First-principles data

When a free-standing 2D crystal of Co1 Fe1 P2 S6 (space group C2) (number of layers: 2) is calculated with rev-vdW-DF2, the highest spin moment of any atom is 3.044 μB.
When a Ge-for-P substitution in hexagonal Li₃P (space group P6₃/mmc) (5.56% Ge doping, +2% biaxial strain in the (0001) plane) is calculated with r2SCAN+D3(BJ)-ATM, the highest spin moment of any atom is 0.175 μB.
We ran PBE on a (0 0 1)-oriented surface of rutile CrO₂ (slab thickness = 4.4 Å) (remark: doubtful) and found that its highest spin moment of any atom is 3.381 μB.
When O1 Pa4 S7 (space group P-43m) is calculated with HSE06, the highest spin moment of any atom is 0.783 μB.
When ordered Ba₀.₅Sr₀.₅Cu₂B₂O₆ (space group I422) is calculated with SCAN (remark: not the ground state), the highest spin moment of any atom is 0.659 μB.
As measured, unstrained Mn1 O1 (NaCl type, rhombohedrally distorted, R-3m) has an ordered moment of 4.7 μB (for Mn). When Mn1 O1 (space group R-3m) (at a (0001) biaxial strain of +4.5%) is calculated with r2SCAN+rVV10, the highest spin moment of any atom is 4.220 μB.
When a Fe-for-Pd substitution in O3 Pd1 Sr2 (space group Immm) (sublattice concentration 1/5) is calculated with LAK, the highest spin moment of any atom is 3.187 μB.
We ran LDA on a (11-20)-oriented surface of Cr1 Na1 Se2 (space group R-3m) (slab thickness = 5.5 Å) and found that its highest spin moment of any atom is 2.960 μB.
We ran PBEsol on Eu1 P2 Zn2 (space group P-3m1) and found that its highest spin moment of any atom is 6.676 μB.
When a neutral P-on-Al antisite (next to 1 As and 3 P) in Al5 As1 Ga1 P5 (space group Pmm2) (cell size N_atoms = 24) is calculated with PBE, the highest spin moment of any atom is 0.010 μB.
Measurements on Br1 Cr1 S1 (Pmmn) find an ordered moment of 3.09 μB (orthorhombic FeOCl-type, for Cr, 1.8 K, neutron powder diffraction). When Br1 Cr1 S1 (space group Pmmn) is calculated with HSE03, the highest spin moment of any atom is 3.101 μB.
When the neutral Si vacancy (site 2 of 2) in Ge2 Hf1 N8 Si2 Sn1 (space group P1) (cell size N_atoms = 28) is calculated with r2SCAN (remark: doubtful), the highest spin moment of any atom is 0.594 μB.
When Bi substituting for S (site 2 of 2) in WSeS (space group P-6m2) (1 in 12) is calculated with PBE+D3(BJ), the highest spin moment of any atom is 0.158 μB.
We ran r2SCAN+rVV10 on the neutral P vacancy in Cl9 Cs3 P2 (space group P-3m1) (cell size N_atoms = 28) and found that its highest spin moment of any atom is 0.238 μB.
We ran PBE+U on Cd2 Mn3 O8 (space group P6₃mc) and found that its highest spin moment of any atom is 3.124 μB.
When the neutral Ge vacancy (site 1 of 4) in ordered Ge₀.₈Si₀.₂ (space group C2/m) (cell size N_atoms = 30) is calculated with LDA, the highest spin moment of any atom is 0.000 μB.
When the (110) surface of Cs2NaFeF6 (space group Fm-3m) (6.1 Å film) is calculated with LDA+U, the highest spin moment of any atom is 4.236 μB.
We ran LDA+U on Na14Mn2O9 (space group P-3) and found that its highest spin moment of any atom is 4.445 μB.
We ran LDA on Ca16 Cl31 S1 (space group R3m) and found that its highest spin moment of any atom is 0.769 μB.
We ran PBE on a (1 1 0)-oriented surface of L10 NiFe (space group P4/mmm) (slab thickness = 10.7 Å) and found that its highest spin moment of any atom is 2.975 μB.
When a sheet of GeCr2SiSe6 (space group R3) (2 layers) is calculated with r2SCAN, the highest spin moment of any atom is 3.207 μB.
When the neutral Mg vacancy in Ge1 Mg1 N2 (space group P3m1) (cell size N_atoms = 36) is calculated with PBEsol, the highest spin moment of any atom is 0.383 μB.
We ran r2SCAN on a neutral Cr self-interstitial in Cr1 F3 (space group R-3c) (cell size N_atoms = 32) (remark: doubtful) and found that its highest spin moment of any atom is 3.357 μB.
We ran r2SCAN on a N-for-O substitution in I1 Na1 O4 (space group C2/c) (sublattice concentration 1/16) (remark: doubtful) and found that its highest spin moment of any atom is 0.599 μB.